{"formula": "monoclinic ordered Si0.5Ge2.5N4", "sg": "Pm", "case": "+1.2% (001) biaxial strain", "xc": "LDA", "calculated smallest direct gap [eV]": 2.373}
{"formula": "Pt7Rh", "sg": "P4/mmm", "xc": "SCAN", "remark": "doubtful: it includes the strain energy of another functional's geometry", "formation enthalpy [eV/atom]": -0.04}
{"formula": "rhombohedral FeLa2LiO6", "sg": "R-3", "case": "-2.4% (0001) biaxial strain", "xc": "r2SCAN", "electron band mass [m_0]": 1.37}
{"formula": "orthorhombic Co2SbVO6", "sg": "Cmcm", "xc": "PBE+U", "formation enthalpy [eV/atom]": -1.80}
{"formula": "rhombohedral TiSnPb2O6", "sg": "R3m", "xc": "SevenNet-l3i5 (machine-learned potential)", "formation enthalpy [eV/atom]": -1.83}
{"formula": "hexagonal Al2ZnSiO6", "sg": "P-6m2", "case": "P = 3 GPa", "xc": "r2SCAN", "calculated band-gap energy [eV]": 0.00}
{"formula": "rhombohedral AlBiO3", "sg": "R3m", "xc": "GLLB-SC", "calculated smallest direct gap [eV]": 5.087}
{"formula": "hexagonal Bi2AuAgBa2", "sg": "P-6m2", "case": "uniaxial strain ε = -3% along [0001]", "xc": "LDA", "unit cell dimension a [angstrom]": 4.877, "c lattice constant [angstrom]": 8.755, "theoretical density [g/cm³]": 9.185, "⟨dNN⟩ [angstrom]": 3.063, "shortest bond length from Ag to its first coordination sphere [angstrom]": 2.816, "largest Ag–ligand distance in the first coordination shell [angstrom]": 2.816}
{"formula": "tetragonal Ga10Os3Eu2", "sg": "P4/mbm", "xc": "PBE+U", "max. atomic spin moment ms [μB]": 6.660}
{"formula": "orthorhombic AlCuNBr", "sg": "I212121", "case": "-0.8% (001) biaxial strain", "xc": "PBEsol", "unit cell dimension a [angstrom]": 4.798, "cell length b [angstrom]": 4.854, "c lattice constant [angstrom]": 11.04, "theoretical density [g/cm³]": 4.763, "⟨dNN⟩ [angstrom]": 2.011, "shortest bond length from N to its first coordination sphere [angstrom]": 1.825}
{"formula": "Nd2O2Se", "sg": "P-3m1", "case": "+2% biaxial strain in the (0001) plane", "xc": "PBE", "mean atomic volume [Å3/atom]": 19.9, "experimental value": "unstrained Nd2O2Se (P-3m1): volume 19.12 Å³/atom (diffraction)"}
{"formula": "orthorhombic Ni4CeSi", "sg": "Cmmm", "xc": "PBE", "remark": "doubtful", "DOS within ~0.2 eV of EF [states/eV per atom]": 1.024}